First-principles data

Within HSE06, Na2 O2 (P-6m2, no. 187) is found to have a calculated least direct gap of 3.88 eV.

Within PBEsol, Al1 Ga1 Pt1 (F-43m, no. 216) (wavelength: 633, thickness: 10) is found to have a chroma C* of 46, a share of sunlight that a flat surface absorbs of 22 %, a transmittance of daylight through a film 10 nm thick of 58 %, a width of the hyperbolic range of photon energy of 0.00 eV, a contrast of the reflectance between polarisations at 633 nm of 0 points and a mean absorption of a small sphere in water from 400 to 700 nm of 34.6 μm² per μm³.

Within HSE06, Al1 In1 O3 (R3c, no. 161) is found to have a calculated least direct gap of 4.12 eV.

Within r2SCAN, N3 P1 Ti1 (Cc, no. 9) (no spin) is found to have a density of 3.06 g/cm³ and a cohesive energy of 5.45 eV/atom.

cubic double perovskite Cs<sub>2</sub>BiCuBr<sub>6</sub> was studied in r2SCAN+rVV10, where its electron effective mass equals 0.29 m_e.

CaPtBi (F-43m) was studied in anisotropic Eliashberg theory in PBEsol, where its superconducting temperature by anisotropic Eliashberg theory equals 0.4 K.

Au1 Ga2 Li2 (R-3m, no. 166) was studied in linear response in r2SCAN, where its electron-phonon coupling λ in r2SCAN equals 0.36.

Within r2SCAN+rVV10, F4 O12 Te7 (C2, no. 5) is found to have a static dielectric constant of 19.0.

Ge2 O6 Sn1 (P-31m, no. 162) was studied in HSE06, where its calculated band gap equals 3.54 eV.

Ti3W2NiSi3 (Amm2) was studied in PBE, where its density equals 8.30 g/cm³, its energy above competing phases equals 7 meV/atom, its cohesive energy equals 6.32 eV/atom and its states at Fermi level equals 0.41 per eV per atom.

Within rev-vdW-DF2, O3 Pb1 Te1 (P2<sub>1</sub>/c, no. 14) is found to have a volume of 17.6 Å³/atom. In experiments on O3 Pb1 Te1 (C2/c), the volume is 17.46 Å³/atom (295 K, diffraction).

Within r2SCAN, P3 Pt4 Si1 Sr4 (R3, no. 146) is found to have a volume of 22.1 Å³/atom.

Cd1 F1 H1 Te1 (P6cc, no. 184) was studied in r2SCAN, where its density equals 4.75 g/cm³, its energy above competing phases equals 67 meV/atom and its cohesive energy equals 2.68 eV/atom.

C1 Co1 Y1 (P4<sub>2</sub>/mmc, no. 131) was studied in r2SCAN+rVV10, where its density equals 5.84 g/cm³ and its states at Fermi level equals 0.50 per eV per atom.

Within r2SCAN, Mg2 Se4 Sn1 (Pnma, no. 62) is found to have an electronic permittivity of 6.14, a lowest optical vibration at Γ of 38 cm⁻¹ and a highest vibration at Γ, with the longitudinal shift of 315 cm⁻¹.

As2 Ca1 Mn2 (P-3m1, no. 164) (transition: Néel) was studied in r2SCAN fit to orders, where its Curie-Weiss temperature by the fit to orders equals -2110 K.

B4 Cd1 Hf3 (P-6m2, no. 187) was studied in phonons alone in r2SCAN, at 300 K, where its mean free path of electrons at 300 K in r2SCAN equals 15.4 nm.

Within r2SCAN, B1 LaTe is found to have a plasma energy in r2SCAN of 4.94 eV, a resistivity at 300 K of a square wire 8 nm wide in r2SCAN of 42.6 μΩ cm, a phonon-limited resistivity at 77 K by Ziman's formula of 6.51 μΩ cm, a rise of the phonon-limited resistivity with temperature at 300 K in r2SCAN of 0.34 % per K, a Drude lifetime of the electrons at 300 K in r2SCAN of 6.8 fs and a ratio of the highest to the lowest resistivity by direction in r2SCAN of 1.

Ga1 Ge1 Sr1 (P3m1, no. 156) was studied in PBEsol, where its formation energy equals -0.57 eV/atom.

Within PBE, cubic antiperovskite Sr₃PbN (wavelength: 633, thickness: 10) is found to have a yellowness b* of -11, a chroma C* of 12, a share of sunlight that a flat surface absorbs of 65 %, a share of daylight that a film 10 nm thick passes of 57 % and a width of the hyperbolic range of photon energy of 0.00 eV.

Within an independent-particle absorption spectrum (r2SCAN+rVV10, shifted to HSE06's gap), Al1 Li1 Sb4 Sn2 (I-4, no. 82) is found to have a limiting solar efficiency of a film 100 nm thick of 15.4 %, a birefringence at 589 nm of 0.306, a refractive index at 589 nm of 4.06 and a calculated height of the onset of absorption above the band gap of 0.23 eV.

Within r2SCAN, Cs2 Pb1 Se2 (C2/c, no. 15) is found to have a density of 4.81 g/cm³ and a cohesive energy of 2.93 eV/atom.

Hf1 Li1 Rh2 (Fm-3m, no. 225) was studied in r2SCAN, where its width of the hyperbolic range of photon energy equals 0.00 eV, its chroma C* equals 18, its lightness L* equals 75, its redness a* equals 18, its yellowness b* equals 0.00 and its least plasma energy over polarisations equals 5.65 eV.

Within HSE06, As2 Au2 Th1 (P-3m1, no. 164) is found to have a magnetic moment of 0.00 μB/atom.